Calculated properties

PBEsol predicts that A15 Mo3Si [Pm-3n] has a volume per atom of 14.4 A^3/atom. When it is measured, the volume is 14.61 Å³/atom (diffraction).
LDA predicts that zinc-blende GaSb [F-43m] has a volume per atom of 28.1 A^3/atom.
PBEsol gives α-AlF3 [R-3c] a volume per atom of 11.2 A^3/atom. Experiment gives it a volume of 10.90 Å³/atom (diffraction).
LDA predicts that NbRuN [P4/nmm, no. 129] has a volume per atom of 12.3 A^3/atom.
PET-MAD-S 1.6 (machine-learned potential) predicts that cubic aluminum phosphide has a volume per atom of 20.5 A^3/atom.
PET-OMAD-S (machine-learned potential) predicts that TaNi2 [I4/mmm] has a volume per atom of 12.8 A^3/atom. As measured, TaNi2 (I4/mmm) has a volume of 13.23 Å³/atom (diffraction).
PBEsol gives ZrHfC2 [I41/amd, no. 141] a volume per atom of 12.5 A^3/atom.
LDA predicts that indium nitride [F-43m, no. 216] has a volume per atom of 15.0 A^3/atom. As measured, InN (P63mc) has a volume of 15.39 Å³/atom (diffraction).
PBEsol predicts that Li2NaAs [Fm-3m, no. 225] has a volume per atom of 16.2 A^3/atom.
PBEsol gives c-boron nitride (+3% biaxial strain in the (001) plane) a volume per atom of 6.1 A^3/atom. In experiments on unstrained BN (F-43m), the volume is 5.91 Å³/atom (diffraction).
r2SCAN gives hexagonal rhenium diboride a volume per atom of 9.1 A^3/atom. When ReB2 (P63/mmc) is measured, the volume is 9.08 Å³/atom (diffraction).
PET-MAD-S 1.6 (machine-learned potential) gives zinc-blende cadmium sulphide [F-43m, no. 216] a volume per atom of 25.4 A^3/atom. In the lab, it shows a volume of 24.81 Å³/atom (diffraction).
PET-OMat-S (machine-learned potential) gives Al2AsSb [P-4m2, no. 115] (at 3 GPa) a volume per atom of 25.5 A^3/atom.
PBEsol gives Sn2Ir [Fm-3m, no. 225] a volume per atom of 21.3 A^3/atom. In experiments on it, the volume is 21.22 Å³/atom (diffraction).
PBE predicts that AlBP2 [P3m1, no. 156] (-1.5% uniaxial strain along [1-100]) has a volume per atom of 16.0 A^3/atom.
LDA gives D022 Ni3V a volume per atom of 10.4 A^3/atom. Experiment gives it a volume of 11.31 Å³/atom (diffraction).
r2SCAN predicts that beta-Pd3Mg has a volume per atom of 15.2 A^3/atom.
PET-MAD-S 1.6 (machine-learned potential) gives AlGaSc2N4 [R3m, no. 160] a volume per atom of 10.0 A^3/atom.
PET-MAD-S 1.6 (machine-learned potential) predicts that B2 cobalt aluminide (+2.25% biaxial strain in the (111) plane) has a volume per atom of 11.7 A^3/atom.
LDA gives rock-salt scandium monoselenide [Fm-3m, no. 225] a volume per atom of 19.1 A^3/atom. Experiment gives it a volume of 20.09 Å³/atom (diffraction).
PBEsol predicts that rutile tin dioxide (-1% biaxial strain in the (001) plane) has a volume per atom of 12.0 A^3/atom. When unstrained SnO2 (P42/mnm) is measured, the volume is 11.91 Å³/atom (diffraction).
r2SCAN+D3(BJ) predicts that Li2NaSb [Fm-3m, no. 225] has a volume per atom of 19.1 A^3/atom.
LDA gives Ge2STe [R3m] (-0.75% biaxial strain in the (0001) plane) a volume per atom of 22.1 A^3/atom.
PBEsol predicts that tungsten diarsenide [C2/m, no. 12] has a volume per atom of 16.7 A^3/atom.
optB88-vdW gives Hf2Nb2C3 [I4/mmm, no. 139] a volume per atom of 13.3 A^3/atom.
r2SCAN predicts that In2Cu [P-3m1] has a volume per atom of 20.5 A^3/atom.
SevenNet-l3i5 (machine-learned potential) predicts that Ru2AlTi [P4/mmm, no. 123] has a volume per atom of 14.2 A^3/atom.
PBEsol predicts that Al4P3As [P-4m2, no. 115] has a volume per atom of 21.1 A^3/atom.
LDA predicts that InCuAu [F-43m, no. 216] has a volume per atom of 19.0 A^3/atom.
GFN1-xTB (tight binding) predicts that fcc iridium (+1.5% biaxial strain in the (001) plane) has a volume per atom of 15.5 A^3/atom. When unstrained Ir (Fm-3m) is measured, the volume is 14.15 Å³/atom (diffraction).
PET-OMAD-S (machine-learned potential) predicts that fluorite cadmium fluoride [Fm-3m, no. 225] (+0.8% biaxial strain in the (001) plane) has a volume per atom of 13.2 A^3/atom. As measured, unstrained CdF2 (Fm-3m) has a volume of 13.03 Å³/atom (diffraction).
LDA gives Zr2HfC2N [P3m1, no. 156] a volume per atom of 12.1 A^3/atom.